| crystal | symmetry | case | experimental value | method | remark | result |
|---|---|---|---|---|---|---|
| Mo-Ni compound MoNi<sub>2</sub> | Cmcm, #63 | (001) surface plane, t<sub>film</sub> = 10.4 Å | - | DFT (r2SCAN) | - | work function φ 5.00 eV |
| Cu-Bi compound CuBi | - | In<sub>Bi</sub> (11-fold site) in a sheet, site fraction 1/16 | - | optB88-vdW | doubtful: it includes the strain energy of another functional's geometry | substitution energy E<sub>sub</sub> 0.08 eV |
| Ta-Sn compound Ta<sub>5</sub>Sn | Cmmm, #65 | (010) surface plane, t<sub>film</sub> = 20.5 Å | - | rev-vdW-DF2 | - | work function φ 5.16 eV |
| Ba-Mg-Zn compound BaMg<sub>11</sub>Zn | C2/m, #12 | neutral Mg<sub>i</sub>, relative to the pure elements, supercell of 52 atoms | - | MS-B86bl | doubtful: it includes the strain energy of another functional's geometry | defect formation enthalpy ΔH<sub>f</sub> 1.31 eV |
| Ti-Nb-Co-Al compound Ti<sub>2</sub>NbCo<sub>2</sub>Al<sub>3</sub> | Pmm2, #25 | neutral N<sub>i</sub>, relative to the pure elements, supercell of 32 atoms | - | PET-OMat-S (machine-learned potential) | - | defect formation enthalpy ΔH<sub>f</sub> -2.06 eV |
| InGaAsSb | P1 | neutral As-on-In antisite (site 2 of 2), 32-atom cell, from the pure elements | - | GAM | doubtful: it includes the strain energy of another functional's geometry | defect formation enthalpy ΔH<sub>f</sub> 0.81 eV |
| Rh-Sn compound RhSn<sub>4</sub> | P4/nbm, #125 | (100) surface plane, t<sub>film</sub> = 12.6 Å | - | r²SCAN+SOC | - | work function φ 4.28 eV |
| Nb-Zn-Ga compound NbZnGa | P4/nmm, #129 | (100) surface plane, t<sub>film</sub> = 9.2 Å | - | DFT (r2SCAN) | - | E<sub>surf</sub> 2.08 J/m² |
| Cu2In2Sb | C2/m | Li substituting for Cu, 1 in 12 | - | DFT (r2SCAN) | - | near-Fermi-level density of states (DOS, window half-width ≈ 0.4 eV) 0.332 states/eV per atom |
| ordered Sr<sub>1.5</sub>Ca<sub>1.5</sub>Sn<sub>5</sub> | C2, #5 | - | - | HISS | - | atomic volume 30.3 Å³/atom |
| Ta-Mo-Co compound Ta<sub>2</sub>MoCo<sub>9</sub> | P-3m1, #164 | - | - | hybrid DFT (HSE06) | - | near-Fermi-level density of states (DOS, window half-width ≈ 0.4 eV) 0.490 states/eV per atom |
| TaNb7N4 | P3m1 | neutral N vacancy (site 1 of 4), 48-atom cell | - | hybrid DFT (HSE06) | - | near-Fermi-level density of states (DOS, window half-width ≈ 0.4 eV) 0.401 states/eV per atom |
| Sc-Cu-Al compound Sc<sub>3</sub>Cu<sub>2</sub>Al<sub>7</sub> | C2/m, #12 | - | - | hybrid DFT (HSE06) | - | near-Fermi-level density of states (DOS, window half-width ≈ 0.4 eV) 0.324 states/eV per atom |
| Al<sub>4</sub>InAsSb<sub>4</sub> | R3m, #160 | - | - | DFT (r2SCAN) | - | atomic volume 29.2 Å³/atom |
| Co-Al compound CoAl<sub>12</sub> | Im-3, #204 | (001) surface plane, t<sub>film</sub> = 7.4 Å | - | hybrid DFT (HSE06) | - | work function φ 4.03 eV |
| Hf-Rh-Sn compound HfRhSn | P-62c, #190 | neutral O<sub>i</sub>, 36-site supercell | - | DFT-PBEsol | - | near-Fermi-level density of states (DOS, window half-width ≈ 0.4 eV) 0.342 states/eV per atom |
| Nb<sub>2</sub>PdTe<sub>4</sub>Se<sub>2</sub> | Cm, #8 | - | - | r²SCAN+rVV10 | - | formation energy -0.59 eV/atom |
| USrSe<sub>2</sub>O<sub>8</sub> | P-1, #2 | neutral V<sub>O</sub> (site 2 of 8), 24-site supercell | - | DFT-PBEsol | - | average outward relaxation of the first-neighbor shell around the defect 0.106 Å; largest displacement magnitude among host-lattice atoms 0.889 Å |
| Mg-Rh-In compound Mg<sub>2</sub>Rh<sub>3</sub>In | P4/mmm, #123 | (101) surface plane, t<sub>film</sub> = 11.9 Å | - | DFT-PBEsol | - | work function φ 3.91 eV |
| Sr-Ni-Ga compound SrNi<sub>2</sub>Ga<sub>2</sub> | - | (001) thin film, ~9 Å thick, indexed on the ordered crystal's axes | - | DFT-PBEsol | - | near-Fermi-level density of states (DOS, window half-width ≈ 0.2 eV) 0.660 states/eV per atom |
| La-Pd-Sn compound LaPd<sub>3</sub>Sn | Imma, #74 | - | - | DFT-PBEsol | - | ρ<sub>calc</sub> 9.551 g/cm3; average nearest-neighbour interatomic distance 2.695 Å; unit-cell edge length a 5.587 Å; lattice parameter b 7.960 Å; c lattice constant 9.020 Å; mean bond length at the Sn site for 6-fold coordination 2.673 Å |
| GaCdAsS(11-20) surface | R3m, #160 | t<sub>film</sub> = 16.2 Å | - | hybrid DFT (HSE06) | - | calculated smallest direct gap 1.868 eV |
| Ba3Cu4P4 | P-3m1 | neutral B interstitial, 33-atom cell | - | DFT-PBEsol | - | near-Fermi-level density of states (DOS, window half-width ≈ 0.4 eV) 0.321 states/eV per atom |
| zinc selenite | Pnma, #62 | Bi<sub>Zn</sub>, site fraction 1/8 | - | r²SCAN+D3(BJ) | - | total spin moment per cell 1 μB; maximum spin magnetic moment on a single atom 0.169 μB |
| mercury zinc telluride (Hg<sub>2</sub>ZnTe<sub>3</sub>) | P3m1, #156 | (11-20) surface plane, t<sub>film</sub> = 6.7 Å | - | DFT-PBEsol | - | EA 3.98 eV |
| zirconium tin platinum sulfide (ZrSnPtS<sub>6</sub>) | Cm, #8 | - | - | hybrid DFT (HSE06) | - | calculated largest spacing between adjacent energy levels near the Fermi level 1.956 eV; calculated energy of the lowest unoccupied state relative to the highest occupied state 1.956 eV |
| Tl<sub>3</sub>Rb<sub>6</sub>As<sub>2</sub>P | C2, #5 | - | - | MACE-MPA-0+D3(BJ) (machine-learned potential) | - | formation energy -0.24 eV/atom |
| lithium silver ruthenium oxide (LiAg<sub>3</sub>Ru<sub>2</sub>O<sub>6</sub>) | C2/m, #12 | vanadium atom occupying a Ru lattice site, site fraction 1/6 | - | HSE12s | - | total spin moment per cell 11 μB; maximum spin magnetic moment on a single atom 1.421 μB |
| zinc metasilicate | Pnma, #62 | - | ZnSiO3 (C2/c): volume 11.05 Å³/atom (diffraction) | DFT (r2SCAN) | - | atomic volume 8.3 Å³/atom |
| Hf<sub>8</sub>C<sub>2</sub>N<sub>3</sub> | C2/m, #12 | neutral V<sub>C</sub>, relative to the pure elements, supercell of 26 atoms | - | SevenNet-l3i5 (machine-learned potential) | - | defect formation enthalpy ΔH<sub>f</sub> 1.82 eV |
| lead(II) squarate | I4<sub>1</sub>/amd, #141 | neutral O<sub>i</sub>, relative to the pure elements, supercell of 36 atoms | - | hybrid DFT (HSE06) | - | defect formation enthalpy ΔH<sub>f</sub> 2.86 eV |
| yttrium cadmium selenide (Y<sub>2</sub>CdSe<sub>4</sub>) | I4<sub>1</sub>/amd, #141 | Sb<sub>Se</sub>, site fraction 1/16 | - | DFT (r2SCAN) | - | calculated energy of the lowest unoccupied state relative to the highest occupied state 0.000 eV |